DFT (LDA) run on CrPdOSe [Cm, no. 8] finished: net spin moment = 0.00 Bohr magnetons per atom
DFT-r2SCAN run on Sr3CoV2O9 [P-3m1] finished: net spin moment = 0.20 Bohr magnetons per atom
DFT-PBE run on MoTeSe, sheet, on the lattice of SnTeSe finished: net spin moment = 0.63 Bohr magnetons per atom
DFT-PBE run on CaZnFe4O8 (calcium zinc iron oxide) [R3m, no. 160], uniaxial ε_[1-100] = -4.5%, ε_⊥ = 0 (remark: doubtful: the cells may differ in a second way, such as a distortion that only some of them made, so their differences needn't come from the stated change) finished: net spin moment = 0.52 Bohr magnetons per atom
rev-vdW-DF2 run on SnReSe4 (tin rhenium selenide) [P2/m, no. 10] finished: net spin moment = 0.13 Bohr magnetons per atom
DFT-PBEsol run on FePt2Li [P4/mmm] (remark: not the ground state) finished: net spin moment = 0.95 Bohr magnetons per atom
DFT-PBEsol run on Li2FeNiO4 (lithium iron nickel oxide) [I-4m2, no. 119], +1.6% biaxial strain parallel to (110), zero out-of-plane strain finished: net spin moment = 0.45 Bohr magnetons per atom
RPBE run on Cs2LiMoF6 (cesium lithium molybdenum fluoride) [Fm-3m, no. 225] finished: net spin moment = 0.30 Bohr magnetons per atom
DFT-PBEsol run on MnFe2Pt3Ni6 intermetallic [Pmm2, no. 25], +3.6% equibiaxial strain in (100) finished: net spin moment = 1.20 Bohr magnetons per atom
PBE+U run on EuZnGe (europium zinc germanide) [P63/mmc, no. 194] finished: net spin moment = 2.37 Bohr magnetons per atom [experiment: EuZnGe (hexagonal ZrBeSi-type, P63/mmc): saturation moment per atom 2.333 μB (single crystal, in a saturating field, 1.8 K, SQUID magnetometry)]
DFT (LDA) run on MnFePtNi intermetallic [P4mm, no. 99] finished: net spin moment = 1.70 Bohr magnetons per atom
DFT-r2SCAN run on CaCr3Co4O12 (calcium chromium cobalt oxide) [Im-3, no. 204] finished: net spin moment = 0.80 Bohr magnetons per atom
revPBE run on WFe intermetallic [Cmmm, no. 65], under uniaxial strain of -2% in the [001] direction finished: net spin moment = 0.00 Bohr magnetons per atom
SCAN run on L12 VPd3 (remark: not the ground state) finished: net spin moment = 0.35 Bohr magnetons per atom
revTPSS run on Sc2Fe17C3 (scandium iron carbide) [R-3m, no. 166], under uniaxial strain of +2.4% in the [0001] direction finished: net spin moment = 1.52 Bohr magnetons per atom
revTPSS run on Fe3NiN [Pm-3m] finished: net spin moment = 1.62 Bohr magnetons per atom [experiment: saturation moment per atom 1.43 μB (powder)]